- barium tin phosphide (BaSn2P2) [R-3m, rhombohedral]: HSE06 hybrid DFT theoretical band gap 0.18 eV
- LiGeSbTe3 [P1]: HSE06 hybrid DFT theoretical band gap 0.43 eV
- CuPt(CN)4 [Cmcm]: HSE06 hybrid DFT theoretical band gap 3.35 eV
- CdInAlO4 [Cmcm]: HSE06 hybrid DFT theoretical band gap 2.85 eV
- SrZn15Ge16As8P24 [P1, triclinic], no spin: r²SCANh theoretical band gap 1.75 eV
- HgIn4As4Se [R3m, rhombohedral]: HSE06 hybrid DFT theoretical band gap 0.30 eV
- iron gallium fluoride (FeGa2F9) [P-3c1, trigonal]: HSEsol theoretical band gap 5.36 eV
- barium terbium aluminum oxide (Ba6Tb2Al4O15) [P2/c, monoclinic]: HSE06 hybrid DFT (remark: 4f levels left out) theoretical band gap 5.55 eV
- platinum tin selenide (PtSnSe) [P213, cubic]: HSE06 hybrid DFT theoretical band gap 0.79 eV
- cadmium indium telluride (Cd5In2Te8) [I-4m2, tetragonal]: HSE06 hybrid DFT theoretical band gap 1.50 eV
- potassium lanthanum oxide (KLaO2) [R-3m, rhombohedral]: HSE06 hybrid DFT theoretical band gap 5.23 eV
- cesium indium iodide (CsInI2) [P21/c, monoclinic]: HSE06 hybrid DFT theoretical band gap 2.43 eV
- Ca2ZnF6 [P-31m]: HSE06 hybrid DFT theoretical band gap 8.15 eV
- Ag4Zn7In4SbTe16 [I-4]: HSEsol theoretical band gap 0.00 eV
- strontium gallium telluride (SrGa2Te4) [Cccm, orthorhombic]: G0W0 with spin-orbit coupling theoretical band gap 1.23 eV; vs experiment: SrGa2Te4 (I4/mcm): band gap 0.93 eV (powder, 295 K, diffuse reflectance)
- MnP-type PtGe [Pnma, orthorhombic]: r2SCAN meta-GGA theoretical band gap 0.00 eV; vs experiment: band gap 0 eV (a metal, no gap)
- CdBe4Te5 [I-4]: r²SCAN+rVV10 theoretical band gap 2.47 eV
- K3NaH4 [Pm-3m]: HSE06 hybrid DFT theoretical band gap 3.25 eV
- lead niobium oxide (PbNb2O6) [C2/m, monoclinic]: HSE06 hybrid DFT theoretical band gap 3.71 eV
- YBi2O4Br [P4/mmm, tetragonal]: DD-r²SCANH with spin-orbit coupling theoretical band gap 2.64 eV
- sodium aluminum titanium oxide (NaAl5Ti2O12) [Pbam, orthorhombic]: HSE06 hybrid DFT theoretical band gap 4.61 eV
- pyrite-type PtP2 [Pa-3, cubic]: HSE06 hybrid DFT theoretical band gap 1.74 eV
- Ca3Cu12PdSn16O48 [Fmm2, orthorhombic]: HSE06 hybrid DFT theoretical band gap 2.77 eV
- CuTaO3 [R-3c]: DD-RSH-CAM with spin-orbit coupling theoretical band gap 2.82 eV; vs experiment: band gap 2.23 eV (powder, diffuse reflectance)